DFT results

formula	symmetry	system	functional	remark	result	experimental value
CuO	P42/mmc	uniaxial strain ε = +2% along [100]	DFT-PBE	-	D(E) averaged from about 0.2 eV below to about 0.2 eV above EF 0.557 states/eV per atom; mean Fermi speed 2.956 10⁵ m/s; strain energy Es 1.976 meV per atom; longitudinal stress in uniaxial tension (+) or compression (−) 2.909 GPa	-
ZnSe	P4/nmm	-	PBE+D3(BJ)	-	theoretical band-gap energy 1.55 eV	ZnSe (F-43m): band gap = 2.6 eV (0 K)
Cs2BrCl	P4/mmm	-	r2SCAN+rVV10	doubtful: it includes the strain energy of another functional's geometry	E_f -2.26 eV per atom	-
β-MoTe2	-	-	rev-vdW-DF2	-	V/N 25.5 Å^3/atom	MoTe2 (P63/mmc): volume = 24.96 Å³/atom (diffraction)
MgCaF4	Cmmm	under uniaxial strain of +3.6% in the [100] direction, other dimensions fixed	DFT-PBE	-	lowest q = 0 optical phonon frequency ν_opt (minus sign if imaginary) 77.91 cm-1; relative permittivity εr (electronic contribution, averaged over directions) 2.032; polarization-averaged long-wavelength refractive index 1.426	-
Zn3S2Te	P3m1	+2% biaxial strain parallel to (0001)	Stillinger-Weber (force field)	-	V/N 23.3 Å^3/atom	-
SnZrPb2O6	Cm	+2.4% biaxial strain parallel to (001)	HSE06@PBE	-	theoretical smallest direct gap 3.664 eV	-
Al4CoLa	Pmma	uniaxial strain ε = -1.6% along [001]	CHGNet 0.3.0 (machine-learned potential)	-	V/N 18.3 Å^3/atom	unstrained Al4CoLa (Pmma): volume = 18.40 Å³/atom (diffraction)
Ti2HfPb3O9	Pmm2	-	PW91	-	V/N 13.7 Å^3/atom	-
SnPbO3	Amm2	-	B3LYP	-	theoretical band-gap energy 2.80 eV	SnPbO3 (Fd-3m): band gap = 2.8 eV (powder, UV-vis diffuse reflectance)
PdNi3Ge4	Pm	+3% uniaxial strain along [010]	SevenNet-0 (machine-learned potential)	-	strain energy Es 1.225 meV per atom; longitudinal stress in uniaxial tension (+) or compression (−) 1.007 GPa	-
Sn2GeTe3	P-3m1	-	DFT-PBEsol	-	V/N 29.3 Å^3/atom	-